Measurements on NiSn (P63/mmc) find a volume of 18.18 Å³/atom (diffraction).
Task: estimate the BEEF-vdW result for NiSn in P63/mmc.
Answer: mean atomic volume 17.9 Å³/atom

Q: What does DFT-r2SCAN give for Ta2NbMo3 in P4/mmm?
A: The mean atomic volume is 16.6 Å³/atom.

Task: estimate the DFT-r2SCAN result for ordered Ag<sub>2</sub>SnSTe<sub>1.5</sub>Se<sub>0.5</sub> in P1.
Answer: mean atomic volume 29.3 Å³/atom

Task: estimate the MACE-MPA-0 (machine-learned potential) result for ScZrAuZn in P4mm.
Answer: mean atomic volume 19.2 Å³/atom

Q: What does optB88-vdW give for TaAl<sub>4</sub> in I4/m?
A: The mean atomic volume is 16.5 Å³/atom.

Q: What does PET-OMAD-S+D3(BJ) (machine-learned potential) give for BSeCl in Amm2 (+2% axial strain in the [010] direction) (remark: doubtful: it relaxed to a cell whose proportions differ from the given one's by over 8%)?
A: The mean atomic volume is 22.8 Å³/atom.

Task: estimate the r2SCAN+SOC result for Ag<sub>4</sub>SnBi in F-43m.
Answer: mean atomic volume 21.2 Å³/atom

Task: estimate the DFT-HSE06 result for CaPtPb2O6 in Cmmm (+3% uniaxial strain along [100]).
Answer: mean atomic volume 14.0 Å³/atom

Q: What does r2SCAN+SOC give for Sc<sub>3</sub>Cu<sub>2</sub>Al in P4/mmm?
A: The mean atomic volume is 17.8 Å³/atom.

Task: estimate the DFT-r2SCAN result for TlTaF6 in Fm-3m.
Answer: mean atomic volume 26.2 Å³/atom

Task: estimate the DFT-PBEsol result for Lu<sub>2</sub>O<sub>2</sub>Se in P-3m1.
Answer: mean atomic volume 15.9 Å³/atom

Task: estimate the DFT-r2SCAN result for Li<sub>7</sub>TaO<sub>6</sub> in R3 ((11-20) plane strained biaxially by -0.75%).
Answer: mean atomic volume 9.1 Å³/atom

Q: What does DFT-HSE06 give for MgCd2ZnTe4 in Pmm2?
A: The mean atomic volume is 33.3 Å³/atom.

Q: What does AM05 give for La<sub>3</sub>YO in Pm-3m (under an applied pressure of 1.5 GPa)?
A: The mean atomic volume is 25.9 Å³/atom.

Q: What does N12 give for SrRhGe<sub>3</sub> in I4mm?
A: The mean atomic volume is 19.5 Å³/atom.

Task: estimate the PET-MAD-S 1.6+D3(BJ) (machine-learned potential) result for Sr3Ga2O6 in I4/mmm.
Answer: mean atomic volume 13.5 Å³/atom

Task: estimate the EAM (force field) result for PtNi<sub>2</sub> in Cmcm.
Answer: mean atomic volume 11.8 Å³/atom

Q: What does DFT-PBEsol give for ordered In<sub>0.25</sub>Al<sub>0.75</sub>P<sub>0.25</sub>As<sub>0.75</sub> in Pmm2 (-1% axial strain in the [010] direction)?
A: The mean atomic volume is 23.3 Å³/atom.

Task: estimate the SevenNet-l3i5 (machine-learned potential) result for MnTl<sub>12</sub> in Im-3.
Answer: mean atomic volume 30.6 Å³/atom

Task: estimate the SCAN+rVV10 result for ordered MgS<sub>0.2</sub>Te<sub>0.8</sub> in Imm2.
Answer: mean atomic volume 30.8 Å³/atom

Experimentally, MoNi3 (Pmmn) has a volume of 11.90 Å³/atom (diffraction).
Task: estimate the BEEF-vdW result for MoNi<sub>3</sub> in P6<sub>3</sub>/mmc.
Answer: mean atomic volume 12.1 Å³/atom

Q: What does DFT-PBEsol give for RbCdBiI<sub>6</sub> in P312 (under an applied pressure of 4.5 GPa)?
A: The mean atomic volume is 36.9 Å³/atom.

Q: What does r2SCAN+D3(BJ) give for V<sub>3</sub>ZrS<sub>5</sub>Te<sub>3</sub> in P3m1?
A: The mean atomic volume is 21.7 Å³/atom.

Q: What does DFT-HSE06 give for BaSr2CaSe4 in P2/m (-2% uniaxial strain along [100])?
A: The mean atomic volume is 30.9 Å³/atom.

Q: What does DFT (LDA) give for ordered Nb<sub>0.5</sub>Ta<sub>0.5</sub>SiC<sub>2</sub> in P3m1?
A: The mean atomic volume is 12.1 Å³/atom.

Q: What does PET-OMAD-S (machine-learned potential) give for RbTlIn<sub>2</sub>Cl<sub>4</sub> in P2/m ((010) plane strained biaxially by +2.4%)?
A: The mean atomic volume is 32.7 Å³/atom.

Q: What does DFT-r2SCAN give for PtPd<sub>3</sub> in P-6m2?
A: The mean atomic volume is 15.1 Å³/atom.

Q: What does DFT (LDA) give for ordered Ta<sub>0.5</sub>Nb<sub>2.5</sub>Fe in I4/mmm?
A: The mean atomic volume is 15.4 Å³/atom.

Task: estimate the r2SCAN+D3(BJ) result for MgZn<sub>2</sub>Cl<sub>6</sub> in C2/m.
Answer: mean atomic volume 21.4 Å³/atom

Q: What does DFT-PBEsol give for Rb2ZnGeSe4 in I-42m (-3% biaxial strain in the (100) plane)?
A: The mean atomic volume is 26.2 Å³/atom.

Q: What does DFT-r2SCAN give for chalcopyrite ZnSiAs<sub>2</sub>?
A: The mean atomic volume is 21.5 Å³/atom.

Q: What does DFT-r2SCAN give for Li<sub>2</sub>ZnAsS<sub>4</sub> in I-42m?
A: The mean atomic volume is 20.5 Å³/atom.